Calculated properties

orthorhombic Nb3WO8 (space group Cmmm) | CHGNet 0.3.0 (machine-learned potential) (remark: doubtful: it relaxed to a cell whose proportions differ from the given one's by over 8%) | bulk modulus 178 GPa
tetragonal MgSnO2 (space group P4mm) | DFT (LDA) | direction-averaged hole mass mh (harmonic mean) 1.700 mₑ
rhombohedral Zr3O (space group R-3c), +1% [0001] uniaxial strain | DFT-PBE | atomic volume 18.1 A^3/atom [measured: unstrained Zr3O (R-3c): volume 17.83 Å³/atom (diffraction)]
Al6MoO12 (space group R-3) | DFT (LDA) (remark: doubtful) | electron band mass 6.02 mₑ
monoclinic MnNiBAs (space group Pm), under 6 GPa | RPBE | near-Fermi-level density of states (DOS, window half-width ≈ 0.2 eV) 0.454 states/eV per atom | spin polarisation in the vicinity of the Fermi level 11.84 % | largest single-site spin moment (m_max) 1.815 Bohr magnetons
rhombohedral ordered Mg2Si0.5Ge0.5 (space group R-3m), +1.6% biaxial (0001) strain at constant perpendicular cell length | DFT-PBE | average nearest-neighbor distance 2.767 angstrom | shortest Ge–neighbor distance in the first coordination shell 2.778 angstrom | maximum first-shell bond length around germanium 2.807 angstrom
body-centered cubic nickel | MACE-MPA-0 (machine-learned potential) | energy relative to fcc 85.16 meV/atom
hcp copper (space group P6_3/mmc), -2% equibiaxial strain in (0001) | GFN1-xTB (tight binding) | strain energy 4.023 meV/atom | average of the two in-plane principal stresses (tension taken as positive) -2.579 GPa
HfTiNb2N4 (space group P2/m), +1% uniaxial strain along [010] | DFT-PBEsol | near-Fermi-level density of states (DOS, window half-width ≈ 0.2 eV) 0.398 states/eV per atom | strain energy 1.121 meV/atom | applied uniaxial stress (σ > 0 for tension) 3.742 GPa
Fe2CoPd (space group I4/mmm) | PET-OMat-S (machine-learned potential) | Hill shear modulus 48.68 GPa | Young's modulus (Voigt–Reuss–Hill average) 131.1 GPa | Poisson's ratio (Hill) 0.346 | isotropic aggregate VP 4.778 km/s | speed of sound (shear waves, polycrystal) 2.318 km/s | Debye temperature from elastic constants 332.4 K
cubic CuMg (space group Pm-3m) | AM05 (remark: without LO-TO splitting) | maximum zone-center phonon frequency (no LO-TO splitting) 244 cm⁻¹
cubic perovskite BiGaO3 | SevenNet-l3i5 (machine-learned potential) | enthalpy of formation -1.31 eV/atom
tetragonal Cu2NF (space group P-4m2) | revPBE (remark: without LO-TO splitting) | maximum zone-center phonon frequency (no LO-TO splitting) 626 cm⁻¹
monoclinic Ta2Nb2V3N7 (space group C2/m) | DFT (r2SCAN) | shortest N–neighbor distance in the first coordination shell 1.980 angstrom | maximum first-shell bond length around nitrogen 2.293 angstrom
cubic Co22InC6 (space group F-43m) | DFT-PBE | cell length a 10.38 angstrom
rhombohedral V2CSi (space group R-3m), +2.25% equibiaxial strain in (0001) | DFT (LDA) | mean Fermi velocity ⟨vF⟩ 2.957 10⁵ m/s
hexagonal CoCu (space group P-6m2) | DFT-PBE | bare c-axis plasma frequency ωp,c 5.761 eV | ⟨ρλ⟩ (orientational average) 6.620 10⁻¹⁶ Ω m² | in-plane ρ0 × λ (⊥ c) 5.762 10⁻¹⁶ Ω m² | c-axis resistivity scaling figure of merit (ρ0λ) 9.430 10⁻¹⁶ Ω m²
cubic CsKSnCl6 (space group F-43m), -0.8% [001] uniaxial strain | WC (remark: doubtful) | direction-averaged hole mass mh (harmonic mean) 1.870 mₑ
cubic AuAgCd2 (space group Fm-3m), same cell size and shape as AuAgZn2 | optB88-vdW | elastic tensor component C44 102.4 GPa | Poisson's ratio (Hill) 0.425
MgScAlO4 (space group Aem2), at 6 GPa | LAK | calculated direct band gap 4.341 eV
orthorhombic HfTiN (space group Cmmm) | DFT (LDA) | near-Fermi-level density of states (DOS, window half-width ≈ 0.2 eV) 0.465 states/eV per atom
monoclinic LiNbO3 (LN) (space group C2/m), +1% [010] uniaxial strain | DFT-PBEsol | atomic volume 12.1 A^3/atom [measured: unstrained LiNbO3 (R3c): volume 10.62 Å³/atom (diffraction)]
L12 Pt3Mn (space group Pm-3m) | DFT-PBE | magnetic moment per atom 1.06 μB/atom [measured: saturation moment per atom 1.03 μB (Cu3Au type, 77 K)]
cubic HgSn2 (space group Fm-3m) | DFT-PBEsol | lowest optical-branch frequency at the BZ center (negative for an imaginary mode) 72.54 cm⁻¹